Computed values

[transition-state theory on optB88-vdW//r2SCAN+rVV10] amorphous HfO2 with 6.7 OH per nm², reaction O-[C4H12NSi]* + HfCp(OMe)3 → O-Hf(C5H5)(OMe)2* + [C4H12NSi]OMe (HfCp(OMe)3 = (cyclopentadienyl)trimethoxohafnium) at a full inhibitor layer of bis(dimethylamino)dimethylsilane (bound by SiMe2(NMe2)2 + H* → SiC4H12N* + C2H7N; 1.7 per nm²), less one molecule per cell,, 1.19 nm² cell, gas at 10 Pa (remark: not checked against measurements; one patch of a glass that a learned potential made; with estimated vibrations): common logarithm of the forward reaction rate coefficient (per second, from the adsorbed state) at 250 °C = -4.8
[HSE06 (relaxed in HSE06)] O at an interstitial site in amorphous In-Ga-Zn oxide (In:Ga:Zn = 1:3:6 at. ratio), at a site where it rests at charge 0 as a peroxide ion, with O bonded to Ga at 1.92 Å, Zn at 2.02 Å, and O bonded to Zn at 2.05 Å, Zn at 2.06 Å, In at 2.65 Å (remark: a learned potential made the glass; not checked against measurements, and a related check on crystals missed; one site in one model): transition level ε(0/−1) measured down from the CBM = 0.88 eV, transition level ε(−1/−2) measured down from the CBM = 1.44 eV, transition level ε(0/−2) measured from the VBM = 1.42 eV, transition level ε(0/−1) measured from the VBM = 1.70 eV, transition level ε(−1/−2) measured from the VBM = 1.14 eV
[r2SCAN ΔSCF on r2SCAN+rVV10 geometries] α-cristobalite SiO2(101) with 4.9 single silanols per nm², Hf atom (in C6H17HfN2; bonded to H and 2 N, and to 2 O of the surface) of the adsorbed product of the step O-Hf(NEtMe)3* + H2 → O-HfH(NEtMe)2* + HNEtMe (earlier: Hf(NEtMe)4 binds at O-H and loses NEtMe as HNEtMe), coverage 0.61 per nm² (remark: its lab check passed, but had no case like this; its calibration, in a metal, may not carry over; the product may have lower forms; less sure for a transition metal in a compound): Hf 4f7/2 BE (vs. E_vac of the adsorbate-free surface, one-point calibration to experiment) = 20.95 eV
[LAK on r2SCAN geometries] a-InGaZnO4, O atom (bonded to 4 Zn; 2.83 Å from the defect) at interstitial H (charge -1; as H on metal; nearest metals Zn at 1.7 Å, Zn at 1.7 Å, Zn at 2.6 Å, Zn at 2.8 Å and Zn at 3.3 Å) (remark: such values missed their lab check; a learned potential made the glass; usually not the lowest form at this charge; includes a lasting rearrangement of the glass): ¹⁷O quadrupole coupling C_Q (eQV_zz/h) = 2.69 MHz
[ωB97M-V//ωB97X-D3(BJ)] gas-phase conversion of PtCl2(CO)2 to Pt(SiH3)Cl(CO)2 via silylation by SiH4 with release of HCl (remark: not checked against measurements): H(products) − H(reactants) at 298 K = -28.4 kJ/mol, molar Gibbs energy change on reaction at 100 °C and a pressure of 1 bar = -33.8 kJ/mol, molar Gibbs energy change on reaction at 200 °C and a pressure of 1 bar = -35.2 kJ/mol, molar Gibbs energy change on reaction at 300 °C and a pressure of 1 bar = -36.7 kJ/mol, molar Gibbs energy change on reaction at 400 °C and a pressure of 1 bar = -38.3 kJ/mol
[r2SCAN+rVV10] (2×1)-reconstructed Si(100) carrying one H on every dimer atom, etch step (*O)(*Si)(*SiH)SiH + HCl(g) → (*O)(*Si)SiHCl + *SiH2 (HCl breaking the Si-Si dimer bond; O inserted in one of its back bonds), periodic surface cell, 1.18 nm² in area (remark: this method missed its lab check on barriers): activation barrier relative to the adsorbed state = 1.51 eV, transition-state energy relative to the separated reactants = 1.21 eV, reverse barrier = 2.49 eV
[transition-state theory on ωB97M-V//r2SCAN+rVV10] amorphous Si3N4 surface with 4.3 NH2 nm⁻² and 4.3 NH nm⁻², tricarbonyl(trimethylenemethane)ruthenium adsorbed on a full inhibitor layer of trichloro(propyl)silane (bound by Si(nPr)Cl3 + H* → SiC3H7Cl2* + HCl; 2.6 per nm²), less one molecule per cell,, 1.16 nm² slab cell, gas phase at 10 Pa (remark: not checked against measurements; one patch of a glass that a learned potential made; the slab has a lower form; with estimated vibrations): log10(equilibrium coverage) of the molecularly adsorbed species at 250 °C, as a fraction of sites and with reactions neglected = -9.0
[rev-vdW-DF2//r2SCAN+rVV10] AlN(10-10) with all outermost Al and N atoms singly capped by F and H respectively, etch step *AlF + *N + HF(g) + H2O(g) → *AlF-F + *N-H + H2O(g) (HF splitting its H-F bond over AlF and N, with H2O as the proton's relay), simulation box with 0.93 nm² in-plane area (remark: not checked against measurements): co-adsorption energy of the two reactant molecules (negative if bound) = -1.11 eV, reaction energy from separated reactants to separated products = 1.53 eV, reaction energy from separated reactants to separated products at the most favorable site found = 0.17 eV, ΔE (separated reactants → adsorbed products) = 0.93 eV
[r2SCAN+rVV10] (111)-oriented polar orthorhombic Hf0.5Zr0.5O2 (space group Pca2_1) between short-circuited (0001)-oriented ruthenium electrodes, 6 cation planes thick, ordered alloy, hcp Ru strained to fit the film, abrupt single-domain model, polarization counted from cubic fluorite, with W in place of all the outermost cations and 1 O added for each outermost cation at its top interface, at the bottom electrode (remark: this method missed its lab check; includes any change in the interface's bonding): ΔΦ_B for electrons (P away from electrode − P toward electrode) = -0.22 eV, electron barrier for polarization away from the electrode minus that for polarization toward it, with the difference scaled to a thick film = -0.23 eV, effective screening length = -0.032 Å
[r2SCAN+rVV10] clean Ge(001)-2x1 with its in-plane lattice constant changed by +1.5%, reaction SiH3CH3(g) → SiH2CH3* + H* (dissociative adsorption) at the two atoms of one dimer (bare Ge and bare Ge), slab model with a 2.64 nm² lateral cell: Si–Ge distance for the bond formed in the reaction, in the product = 2.38 Å, H–Ge distance for the bond formed in the reaction, in the product = 1.54 Å
[r2SCAN+rVV10] bare (111)-oriented rhodium surface, C atom (in CH3; bonded to 3 H, and to 3 Rh of the surface) of reacted GaMe3 (split into CH3Ga (on Rh) and 2 × CH3 (on Rh)), 1.01 nm⁻² coverage (remark: other products may be lower): smallest bonded C–H distance = 1.11 Å, C-H bond length (max) = 1.12 Å, distance from C to the nearest surface Rh atom = 2.22 Å, maximum C–Rh bond distance to the substrate = 2.27 Å, height above the topmost non-hydrogen atom of the adsorbate-free surface = 1.7 Å
[optB86b-vdW on r2SCAN geometries] diniobium nitride (P-31m, No. 162): formation energy per atom = -1.05 eV per atom [measured: formation enthalpy -255.6 kJ/mol (298.15 K, combustion bomb calorimetry)]
[B2GP-PLYP-D3(BJ)//ωB97X-D3(BJ)] gas-phase negative ion formation via e⁻ + ZrF4(CO) → ZrF3(CO)⁻ + F (remark: not checked against measurements): 0 K thermochemical threshold energy = 4.87 eV
[r2SCAN+rVV10] Ta_6 cluster on the clean GaN(10-10) surface, lowest-energy geometry found, no chemical reaction with the support (remark: this method missed its lab check; a larger cell may hold a lower, longer shape; rests on an intact structure that is metastable against reacting with the surface; the flat form isn't level): E_b = [n E_adatom/slab − E_cluster/slab − (n − 1) E_slab]/n = 0.41 eV, energy to remove one atom from the cluster as an isolated adatom = 0.53 eV, formation energy per atom relative to the bulk metal = 1.78 eV, average binding energy per atom of the supported cluster, free-atom reference (positive = bound) = 6.53 eV, reaction energy for dissociation into adsorbed fragments of 4 and 2 atoms = 1.54 eV, reaction energy for dissociation into adsorbed fragments of 3 and 3 atoms = 2.00 eV
[rev-vdW-DF2] layer of F adatoms on the Si-terminated (111) surface of C54-phase TiSi2, slab area 1.36 × 10⁻¹⁴ cm² per cell (remark: not checked against measurements; the surface itself rearranges; at best metastable in rev-vdW-DF2; lies above a mixture of thinner and denser layers in rev-vdW-DF2; may be far too high, as forms that rebuild the surface were set aside): mean reaction energy per adsorbate for forming the adlayer from F2(g), at 13.2 nm⁻² = -3.89 eV
[ωB97M-V//ωB97X-D3(BJ)] OH elimination from gaseous IrCl2(OH)⁺ yielding IrCl2⁺ (remark: not checked against measurements): energy change on dissociation at 0 K = 3.31 eV